Calculated properties

Crystal, Symmetry, System, Functional, Result, measured
Heusler Ni2HfAl, Fm-3m, -, HSE06+D3, Ni spin magnetic moment ms 0.25 Bohr magnetons, -
BaSnS2, P21/c, on the r2SCAN+rVV10 structure, B3LYP, theoretical band-gap energy 2.89 eV, band gap 2.4 eV (monoclinic)
LiCa₃OsO₆, R-3c, -, r²SCAN0, atomic volume 11.9 Å3/atom, "volume 12.17 Å³/atom (290 K, diffraction)"
C15 LuIr₂, -, -, PBE+D3, formation energy per atom -0.77 eV atom⁻¹, -
low-temperature germanium(IV) sulfide, Fdd2, -, r²SCAN0, atomic volume 27.7 Å3/atom, volume 24.82 Å³/atom (diffraction)
ScNi, Pm-3m, -, optB88-vdW, length of lattice vector a 3.150 Å, a = 3.171 Å (CsCl type)
rock-salt rubidium bromide, -, cell and ions relaxed in r2SCAN+rVV10, "r²SCAN+rVV10 with independent particles and G0W0's gap, where absorption reaches 1 per μm", theoretical optical bandgap (Eg^opt) 7.41 eV, band gap 7.2 eV (NaCl structure)
KH, Fm-3m, -, rVV10, formation energy per atom -0.30 eV atom⁻¹, "formation enthalpy -13.819 kcal/mol (298 K, reaction calorimetry with water)"
NaVSi₂O₆ pyroxene, -, -, BLYP, atomic volume 11.3 Å3/atom, "volume 10.67 Å³/atom (296 K, diffraction)"
TiOCl (titanium(III) oxide chloride), Pmmn, -, HSEsol, K0 22 GPa, "bulk modulus 31 GPa (orthorhombic layered oxyhalide, ambient-pressure phase, 300 K, synchrotron x-ray powder diffraction)"
cubic lutetium dihydride, -, -, vdW-DF2, formation energy per atom -0.65 eV atom⁻¹, formation enthalpy -208 kJ/mol
Ni₃B (trinickel boride), Pnma, -, "MACE-MPA-0 (a learned potential that was trained on PBE), at its own relaxed structure and not DFT's", atomic volume 9.4 Å3/atom, "volume 9.48 Å³/atom (293 K, diffraction)"